We ran DFT (r2SCAN) on Ga3In3PAs5 [Pmm2] (uniaxial [001] strain of +1.5%) and found that its lattice constant a is 4.114 Å, its lattice constant b is 12.32 Å, its lattice constant c is 5.965 Å, its density is 5.269 g/cm³, its mean distance to the nearest neighbour is 2.491 Å and its shortest distance from Ga to its first shell of neighbours is 2.401 Å. When Al3YLa2O9 [P-3m1] (uniaxial [11-20] strain of +1.6%) is calculated with DFT (r2SCAN), the lattice constant a is 5.316 Å, the lattice constant c is 6.478 Å, the density is 6.136 g/cm³, the mean distance to the nearest neighbour is 2.027 Å, the shortest distance from O to its first shell of neighbours is 1.866 Å and the longest distance from O to its first shell of neighbours is 1.893 Å. When orthorhombic iron disulfide is calculated with DFT-PBEsol, the lattice constant a is 4.370 Å, the lattice constant b is 5.338 Å, the lattice constant c is 3.347 Å, the density is 5.103 g/cm³ and the mean distance to the nearest neighbour is 2.195 Å. When it is measured, a = 4.445, b = 5.425, c = 3.386 Å (diffraction, on the paper's own axes) and the density is 4.9 g/cm³ (marcasite, specific gravity). We ran DFT-PBE on Pb2SnTiO6 [R3m] (+2% biaxial strain in the (0001) plane) and found that its lattice constant a is 5.857 Å, its lattice constant c is 14.04 Å, its density is 8.086 g/cm³, its mean distance to the nearest neighbour is 2.094 Å, its shortest distance from O to its first shell of neighbours is 1.924 Å and its longest distance from O to its first shell of neighbours is 2.177 Å. When GaScGeSiO7 [P1] ((001)-plane biaxial strain: -3%) is calculated with DFT (r2SCAN), the lattice constant a is 4.662 Å, the lattice constant b is 5.025 Å, the lattice constant c is 5.389 Å, the density is 4.543 g/cm³, the mean distance to the nearest neighbour is 1.723 Å and the shortest distance from Ga to its first shell of neighbours is 1.872 Å. We ran DFT-PBEsol on NiWTi2Si4 [Pm] ((100)-plane biaxial strain: -1%) and found that its lattice constant a is 5.023 Å, its lattice constant b is 3.618 Å, its lattice constant c is 6.027 Å, its density is 6.881 g/cm³, its mean distance to the nearest neighbour is 2.402 Å and its shortest distance from Ni to its first shell of neighbours is 2.300 Å. When TaTiCSi [R3m] (external pressure of 3 GPa) is calculated with DFT-PBE, the lattice constant a is 3.061 Å, the lattice constant c is 19.87 Å, the density is 8.310 g/cm³, the mean distance to the nearest neighbour is 2.280 Å, the shortest distance from Si to its first shell of neighbours is 2.744 Å and the longest distance from Si to its first shell of neighbours is 3.061 Å. We ran DFT-PBEsol on Na2MgSn [P63/mmc] and found that its lattice constant a is 5.020 Å, its lattice constant c is 9.959 Å, its density is 2.888 g/cm³, its mean distance to the nearest neighbour is 3.090 Å, its shortest distance from Sn to its first shell of neighbours is 2.898 Å and its longest distance from Sn to its first shell of neighbours is 2.898 Å. In experiments on it, a = 5.049, c = 10.095 Å (293 K, diffraction).